We ran HSE06 on In$_2$Cu$_3$ScO$_6$ (space group C2/m, monoclinic) and found that its calculated smallest direct gap is 2.424 eV. We ran PBE on P substituting for O in Si2N2O (space group Cmc21) (1 in 6) and found that its net spin moment of the cell is 1 μB and its largest spin moment on one atom is 0.878 μB. When Cu$_5$Ni (space group C2/m, monoclinic) is calculated with optB88-vdW, the volume is 11.9 Å³ per atom. When Si at a substitutional site in a sheet of carbon (1/32 substitution) is calculated with PBEsol+D3 (remark: doubtful), the electron affinity is 4.21 eV. We ran PBEsol on a substitutional Sb impurity at the S site in ZnGeCS (space group I2$_1$2$_1$2$_1$, orthorhombic) (1/8 substitution) and found that its calculated gap between filled and empty levels is 0.000 eV. When a (110)-oriented slab of lead sulphide (around 8 angstroms thick, outermost lead swapped out for germanium) is calculated with HSE06, the electron affinity is 4.33 eV. We ran PBE on Ge5Si7 (space group Cm) and found that its lattice constant a is 20.52 Å, its lattice constant b is 3.955 Å and its lattice constant c is 6.840 Å. When a (010)-oriented surface of CuCoSi$_2$ (space group Pmc2$_1$, orthorhombic) (t$_{film}$ = 17.3 Å) is calculated with SevenNet-0 (machine-learned potential), the surface energy is 1.37 J/m². We ran TPSS on a neutral Ta-on-Hf antisite in Ta$_2$HfC$_3$ (space group P$\bar{3}$m1, trigonal) (relative to the pure elements, supercell of 24 atoms) (remark: doubtful: it includes the strain energy of another functional's geometry) and found that its formation energy is 1.01 eV. We ran PBEsol on manganese monophosphide (space group Pnma, orthorhombic) and found that its density of states within about 0.2 eV of the Fermi level is 1.054 states/eV per atom. We ran HSE03 on a (010)-oriented surface of SnBa$_2$ (space group Pnma, orthorhombic) (t$_{film}$ = 11.4 Å) and found that its calculated band gap is 0.35 eV. We ran MACE-MPA-0 (machine-learned potential) on Fe2P-type Pt$_2$Ge and found that its formation energy is -0.35 eV per atom. When cubic Laves phase SrPd2 (space group Fd-3m) is calculated with PBE, the lattice constant a is 7.933 Å. Experiment gives SrPd2 (Fd-3m) a = 7.826 Å (powder). We ran PBE on a (100)-oriented surface of CuAuHf$_4$ (space group C2/m, monoclinic) (t$_{film}$ = 5.7 Å) and found that its mean distance to the nearest neighbour is 2.794 Å, its distance between the film's outermost nuclei is 3.342 Å and its shortest distance between two atoms is 2.780 Å. We ran r²SCAN on a substitutional N impurity at the C site (next to 4 Si) in ordered Ge$_{0.5}$SiSn$_{0.5}$C (space group P3m1, trigonal) (1/8 substitution) and found that its density of states within about 0.4 eV of the Fermi level is 0.097 states/eV per atom. When a (0001)-oriented surface of ZrCu$_2$P$_2$ (space group P$\bar{3}$m1, trigonal) (t$_{film}$ = 18.3 Å) is calculated with MS2, the work function is 4.56 eV. When the (11-20) surface of SrAu2 (space group P6/mmm) (4.8 Å film) is calculated with SevenNet-l3i5 (machine-learned potential), the surface energy is 0.56 J/m². When a substitutional Al impurity at the Ni site in Ni$_3$ZnO$_4$ (space group R$\bar{3}$m, rhombohedral) (1/12 substitution) is calculated with PBEsol (remark: doubtful: the moment doesn't fit the electron count, so bands are partly filled on this k-mesh), the net spin moment of the cell is 1.482 μB and the largest spin moment on one atom is 1.276 μB. When a (010)-oriented surface of ZrGa2-type Al$_2$Ti (t$_{film}$ = 12.2 Å) is calculated with r²SCAN, the surface energy is 1.70 J/m². When WTiC2 (space group P-6m2) is calculated with PBEsol, the formation energy is -0.39 eV per atom. We ran LDA on a free-standing 2D crystal of GeBiSbTe4 (space group R3m, #160) (1 monolayer) and found that its cleavage energy is 0.41 J/m². When the (110) surface of Fe2CoNi (space group P4/mmm) (4.1 Å film) is calculated with PBEsol, the work function is 4.90 eV. When a substitutional Ga impurity at the Zn site in ZnSiSb$_2$ (space group R3m, rhombohedral) (1/7 substitution) is calculated with LDA, the density of states within about 0.4 eV of the Fermi level is 0.239 states/eV per atom. When TiNiCu (space group I4mm) is calculated with PBE, the volume is 13.0 Å³ per atom.